Pb3O2(CO3) (Pnma): calculated and measured properties

Formation energy
- calculated, r2SCAN+rVV10: -1.42 eV/atom
- calculated, r2SCAN: -1.386 eV/atom
- lab: -1142 kJ/mol, or -1.315 eV/atom (formation enthalpy, 298 K)
- lab: -273 kcal/mol, or -1.32 eV/atom (formation enthalpy, 298 K)

Volume
- calculated, r2SCAN: 16.32 Å³/atom
- calculated, r2SCAN+rVV10: 15.87 Å³/atom
- lab: 16.12 Å³/atom (diffraction)